DFT-PBEsol gives a neutral scandium-on-aluminum antisite defect (8-fold site) in Ca<sub>2</sub>ScPt<sub>4</sub>Al<sub>3</sub> [P-4m2] (supercell size: 30 atoms) a density of states N(E) averaged over approximately E<sub>F</sub> ± 0.4 eV of 0.529 states/eV per atom. DFT-PBEsol gives a free-standing 2D crystal of TiSnS<sub>3</sub>Se (remark: doubtful) an electron affinity χ of 5.51 eV. DFT (r2SCAN) predicts that the (001) face of MgRuO<sub>4</sub> [P2<sub>1</sub>/c] (7.5 Å slab) has a calculated bandgap of 0.00 eV. DFT (r2SCAN) gives the (110) surface of NbCrN [P4/nmm] (4.2 Å film) a density of states N(E) averaged over approximately E<sub>F</sub> ± 0.2 eV of 0.545 states/eV per atom. MS-B86bl predicts that a thin (10-10)-oriented layer of ScInTe<sub>2</sub> (thickness ≈ 11 Å, indices referred to the ordered cell, Tl substituted for the outermost In) has a work function of 3.40 eV. DFT-PBEsol predicts that the (100) surface of In5P2AsSb2 [Imm2] (8.7 Å film) has a surface formation energy of 0.51 J/m2. r2SCAN+rVV10 predicts that the (11-20) face of NiCuAl<sub>2</sub> [R3m] (8.2 Å slab) has a surface formation energy of 1.58 J/m2. DFT-PBEsol predicts that In<sub>5</sub>Ga<sub>3</sub>P<sub>6</sub>Sb<sub>2</sub> [Fmm2] has a lattice constant a of 8.275 angstrom, a unit cell dimension b of 16.65 angstrom and a c-axis length of 11.77 angstrom. hybrid DFT (HSE06) predicts that the (100) face of KCd<sub>2</sub>F<sub>5</sub> [Immm] (5.2 Å slab) has a calculated minimum vertical band gap of 4.813 eV. rMS-RPBEl gives Rh2WO6 [P42/mnm] a density of states N(E) averaged over approximately E<sub>F</sub> ± 0.4 eV of 0.234 states/eV per atom. DFT (r2SCAN) gives rock-salt calcium selenide [Fm-3m] a mean atomic volume of 26.2 Å³ per atom. rMS-RPBEl gives IrNi<sub>7</sub>GeSi<sub>7</sub> [Pm] a density of states N(E) averaged over approximately E<sub>F</sub> ± 0.4 eV of 0.271 states/eV per atom. DFT (r2SCAN) predicts that Pd7CuP2 [Fmmm] has a density of states N(E) averaged over approximately E<sub>F</sub> ± 0.4 eV of 0.451 states/eV per atom. DFT (r2SCAN) predicts that the (100) face of scandium nickel borocarbide (ScNi<sub>2</sub>B<sub>2</sub>C) [I4/mmm] (10.0 Å slab) has a mean nearest-neighbor separation of 1.802 angstrom, a film thickness measured between the outermost atomic centers of 8.503 angstrom and a minimum distance between any two atoms of 1.442 angstrom. DFT (r2SCAN) gives NaLiAg<sub>4</sub>Cl<sub>6</sub> [Cmmm] a K<sub>0</sub> of 44 GPa. DFT-PBEsol gives Ti<sub>4</sub>NbMoSi<sub>2</sub> [Pm] a mean atomic volume of 15.0 Å³ per atom. PET-MAD-S 1.6 (machine-learned potential) gives Nb<sub>2</sub>Mo<sub>4</sub>IrRh [Pm] a ΔE<sub>mix</sub> vs. Ama2 NbMo<sub>2</sub>Ir and Ama2 NbMo<sub>2</sub>Rh of -2.090 meV/atom. TM gives the (110) face of Ag<sub>2</sub>In<sub>3</sub> [C2/m] (9.0 Å slab) (remark: doubtful) a density of states N(E) averaged over approximately E<sub>F</sub> ± 0.2 eV of 0.354 states/eV per atom. hybrid DFT (HSE06) predicts that Cd substituting for Al in BaAlBO3F2 [P-62c] (1 in 6) has a calculated largest E<sub>g</sub> near the Fermi energy of 6.265 eV, a calculated HOMO-LUMO gap of 0.000 eV, a total magnetic moment per cell of 1 Bohr magnetons and a largest atomic spin magnetic moment of 0.204 Bohr magnetons. When undoped BaAlBO3F2 (P-62c) is measured, the optical gap is 7.52 eV (UV absorption edge). DFT (r2SCAN) predicts that the (100) surface of MgRu2Ge2 [I4/mmm] (4.2 Å film) (remark: doubtful) has a density of states N(E) averaged over approximately E<sub>F</sub> ± 0.2 eV of 1.058 states/eV per atom. optB88-vdW predicts that La<sub>2</sub>Pd<sub>2</sub>SiGe<sub>3</sub> [Amm2] has a density of states N(E) averaged over approximately E<sub>F</sub> ± 0.4 eV of 0.443 states/eV per atom. hybrid DFT (HSE06) predicts that HgAlGa<sub>3</sub>Sb<sub>4</sub>Te [Pm] has a formation enthalpy of -0.26 eV atom⁻¹. hybrid DFT (HSE06) predicts that Ga<sub>2</sub>Al<sub>3</sub>N<sub>5</sub> [R3m] has a calculated largest E<sub>g</sub> near the Fermi energy of 4.196 eV and a calculated HOMO-LUMO gap of 4.196 eV. When Al0.6Ga0.4N (alloy, wurtzite, P63mc) is measured, the band gap is 4.72 eV (film, 295 K, optical transmission). PET-MAD-S 1.6 (machine-learned potential) gives Pb8Bi4IBr3 [R-3m] a stiffness matrix element C44 of 15.85 GPa, a highest Γ-point phonon frequency of the simulation cell of 102.1 1/cm, a ΔE<sub>mix</sub> vs. R-3m Pb<sub>2</sub>BiI and R-3m Pb<sub>2</sub>BiBr of 3.812 meV/atom, a polycrystalline Poisson's ratio ν (Hill average) of 0.337, a polycrystalline P-wave velocity of 2.386 km/s and a v<sub>t</sub> (polycrystal) of 1.184 km/s.